Simulation summary

At the PBEsol level, double perovskite Ba2NaOsO6 shows a total magnetic moment per atom of 0.00 μB per atom. In experiments on it, the saturation moment per atom is 0.02 μB (double perovskite).
At the SevenNet-0 (machine-learned potential) level, MoRhNi2 (No. 156) shows a ΔEf of 0.04 eV per atom.
According to WC, ordered Zn0.5Hg0.5Te (No. 115) has an atomic volume of 31.0 A^3/atom.
According to mBJ, beta-Si3N4 (No. 176) (+1.5% [0001] uniaxial strain) has a calculated band-gap energy of 5.46 eV. In the lab, unstrained Si3N4 (amorphous) shows a band gap of 5.0 eV (approximate value).
At the PET-OMat-S (machine-learned potential) level, Mn2Co5Pt (P4/mmm) shows an elastic constant C44 of 159.0 GPa, a Poisson's ratio (Hill) of 0.198, a polycrystalline longitudinal sound velocity of 5.374 km/s, a speed of sound (shear waves, polycrystal) of 3.298 km/s and a Debye temperature (elastic) of 481.5 K.
According to r2SCAN, Sc3InAl2N6 (No. 5) (-3% uniaxial deformation along [001], cell otherwise fixed) has a reciprocal of the direction-averaged inverse hole effective mass of 0.537 m_e, an elastic strain energy of 14.41 meV/atom and a uniaxial normal stress (compression negative) of -14.60 GPa.
According to PBE, Mg2CrIr5C2 (No. 127) has a ΔEf of 0.09 eV per atom.
At the LDA level, Sn5ZnO6 (No. 8) shows a calculated lowest direct bandgap of 1.031 eV.
At the r2SCAN level, TiAl3C3 (P63/mmc) shows a calculated band-gap energy of 0.00 eV.
At the PBE level, W2MoO9 (No. 65) (+3% [001] uniaxial strain) shows a unit-cell edge length a of 5.404 Å, a lattice parameter b of 16.21 Å, a unit cell dimension c of 3.943 Å, a density of 5.844 g/cm³, a nearest-neighbor distance averaged over all atoms of 1.924 Å and a shortest O–neighbor distance in the first coordination shell of 1.904 Å.
At the LDA level, PtTe2 (P-3m1) (at 1.5 GPa) shows an atomic volume of 23.4 A^3/atom. As measured, PtTe2 (P-3m1) at ambient pressure has a volume of 24.43 Å³/atom (diffraction).
According to MEAM (force field), hexagonal close-packed Pd has an atomic volume of 14.7 A^3/atom. Experiment gives Pd (Fm-3m) a volume of 14.75 Å³/atom (diffraction).